{"formula": "La₂WMoN₆", "sg": "Pmm2", "case": "uniaxial strain ∥ [010]: -1.2%", "xc": "DFT-PBE", "mean density of states in a window of roughly ±0.2 eV centred on EF [states/eV per atom]": 0.085, "E(ε) − E(0) [meV/atom]": 0.897, "uniaxial stress σ (positive in tension) [GPa]": -1.768}
{"formula": "beta-Pt₂Si", "case": "ε = +3.6% along [0001], all other strain components zero", "xc": "DFT-PBE", "mean density of states in a window of roughly ±0.2 eV centred on EF [states/eV per atom]": 0.226, "E(ε) − E(0) [meV/atom]": 11.72, "uniaxial stress σ (positive in tension) [GPa]": 7.387}
{"formula": "CsPt₂Se₃", "sg": "R3̄m", "case": "ε_biax = +0.5% in the (0001) plane", "xc": "PET-OMAD-S+D3(BJ) (machine-learned potential)", "E(ε) − E(0) [meV/atom]": 0.319, "mean in-plane stress (negative in compression) [GPa]": 0.386}
{"formula": "Ni2Cl3Br", "sg": "C2/m", "xc": "DFT (LDA)", "magnetic moment [μ_B/atom]": 0.67}
{"formula": "Tm2Ni6In3", "sg": "R-3c", "xc": "DFT-PBE", "unit-cell parameter a [Å]": 7.190, "c lattice constant [Å]": 24.38}
{"formula": "Sc₃AlN₄", "sg": "P4/mmm", "xc": "BLYP", "lowest ω_opt(Γ) (< 0 if imaginary) [cm-1]": -163.5}
{"formula": "Bi₂SbTe₃", "sg": "P3̄m1", "xc": "DFT (LDA)", "unit-cell parameter a [Å]": 4.716, "c lattice constant [Å]": 9.575, "mass per unit volume [g/cm^3]": 8.305, "average distance from each atom to its closest neighbor [Å]": 3.147}
{"formula": "Pb2MgS2Se", "sg": "P-3m1", "case": "+3% biaxial strain in the (0001) plane", "xc": "SevenNet-l3i5 (machine-learned potential)", "remark": "without LO-TO splitting", "maximum zone-center phonon frequency (no LO-TO splitting) [cm-1]": 224}
{"formula": "Ca₂ZrTiO₆", "sg": "Fm3̄m", "xc": "MACE-MPA-0 (machine-learned potential)", "average volume per atom [Å^3/atom]": 13.0}
{"formula": "CdCoO₂", "sg": "Pmmm", "case": "same cell size and shape as CdMnO₂", "xc": "DFT-PBEsol", "magnetic moment [μ_B/atom]": 0.00}
{"formula": "Ca₂PtZn", "sg": "Amm2", "xc": "DFT-PBE", "calculated Eg [eV]": 0.00}
{"formula": "TiCo", "sg": "P6̄m2", "xc": "DFT-PBEsol", "unit-cell parameter a [Å]": 2.821, "c lattice constant [Å]": 3.756, "mass per unit volume [g/cm^3]": 6.851, "average distance from each atom to its closest neighbor [Å]": 2.486}
{"formula": "RuCoNiSi₆", "sg": "P3m1", "xc": "DFT-PBEsol", "unit-cell parameter a [Å]": 3.802, "c lattice constant [Å]": 9.597, "mass per unit volume [g/cm^3]": 5.351, "average distance from each atom to its closest neighbor [Å]": 2.311}
{"formula": "zincblende AgBr", "xc": "SevenNet-0 (machine-learned potential)", "bulk modulus B [GPa]": 31, "experiment": "AgBr (Fm-3m): bulk modulus = 40.7 GPa (298 K, adiabatic)"}
{"formula": "Mg₄GeSnO₈", "sg": "P3m1", "xc": "DFT (r2SCAN)", "calculated Eg [eV]": 3.30}
{"formula": "Ti2WCu3", "sg": "P3m1", "case": "at 15 GPa", "xc": "PET-MAD-S 1.6 (machine-learned potential)", "average volume per atom [Å^3/atom]": 13.0}
{"formula": "InBSF₄", "sg": "F4̄3m", "xc": "DFT-PBE", "mass per unit volume [g/cm^3]": 4.120, "average distance from each atom to its closest neighbor [Å]": 1.868, "unit-cell parameter a [Å]": 7.222, "average of the 20 shortest interatomic distances from the S site [Å]": 3.034}
{"formula": "Mo6TlS8", "sg": "R-3", "xc": "DFT-PBE", "mean density of states in a window of roughly ±0.4 eV centred on EF [states/eV per atom]": 0.598}
{"formula": "GeSi5", "sg": "Pmma", "case": "at 3 GPa", "xc": "Tersoff (force field)", "remark": "without LO-TO splitting", "maximum zone-center phonon frequency (no LO-TO splitting) [cm-1]": 553}
{"formula": "Pt4S3Se5", "sg": "P3m1", "xc": "DFT (LDA)", "remark": "doubtful: it includes the strain energy of another functional's geometry", "formation enthalpy [eV atom⁻¹]": -0.43}
{"formula": "Cs₂RbAsBr₆", "sg": "Fm3̄m", "xc": "DFT (r2SCAN)", "calculated Eg [eV]": 3.18}
{"formula": "CdZn₃S₄", "sg": "P3m1", "case": "uniaxial strain ∥ [0001]: +1.6%", "xc": "GLLB-SC", "calculated direct band gap [eV]": 2.697, "experiment": "Cd0.25Zn0.75S (alloy, P63mc): band gap = 3.2 eV (film, optical absorption)"}
{"formula": "CaCH₂S₃Cl", "sg": "C2/m", "xc": "SevenNet-0 (machine-learned potential)", "remark": "doubtful: it relaxed to a cell whose proportions differ from the given one's by over 8%", "lowest ω_opt(Γ) (< 0 if imaginary) [cm-1]": 32.50}
{"formula": "Al2PAs", "sg": "R3m", "case": "-1.2% biaxial strain in the (0001) plane", "xc": "DFT-PBEsol", "unit-cell parameter a [Å]": 3.894, "c lattice constant [Å]": 19.45, "mass per unit volume [g/cm^3]": 3.118, "average distance from each atom to its closest neighbor [Å]": 2.383, "minimum first-shell coordination distance d_min of P [Å]": 2.369, "longest P bond length in the first coordination shell [Å]": 2.377}
{"formula": "cubic BaTiO₃", "sg": "Pm3̄m", "case": "optimization started from an orthorhombic Pmmm cell", "xc": "DFT (LDA)", "average volume per atom [Å^3/atom]": 12.2, "experiment": "volume = 12.87 Å³/atom (diffraction)"}
{"formula": "FeSi-type RuSi", "sg": "P2₁3", "xc": "DFT-PBEsol", "average volume per atom [Å^3/atom]": 12.9}
{"formula": "Ba2PbOsO6", "sg": "Fm-3m", "case": "at 3 GPa", "xc": "DFT-PBEsol", "magnetic moment [μ_B/atom]": 0.20}
{"formula": "Ba₂ZrPbO₆", "sg": "Fm3̄m", "xc": "revTPSS", "average volume per atom [Å^3/atom]": 15.5}
{"formula": "CaSrSn2O6", "sg": "Amm2", "xc": "r²SCAN+D3(BJ)", "effective mass of electrons [mₑ]": 0.24}
{"formula": "BiAl3O6", "sg": "R3", "xc": "LAK", "effective mass of electrons [mₑ]": 0.66}
{"formula": "Li₄VH₄", "sg": "I4/m", "xc": "DFT-PBEsol", "remark": "not the ground state", "mass per unit volume [g/cm^3]": 1.627, "average distance from each atom to its closest neighbor [Å]": 1.916, "unit-cell parameter a [Å]": 6.471, "c lattice constant [Å]": 4.033, "average of the 4 shortest interatomic distances from the V site [Å]": 1.866}
{"formula": "LiF₂", "sg": "Cmce", "case": "same cell size and shape as AgF₂", "xc": "rVV10", "average distance from each atom to its closest neighbor [Å]": 1.941, "average of the 4 shortest interatomic distances from the Li site [Å]": 1.941}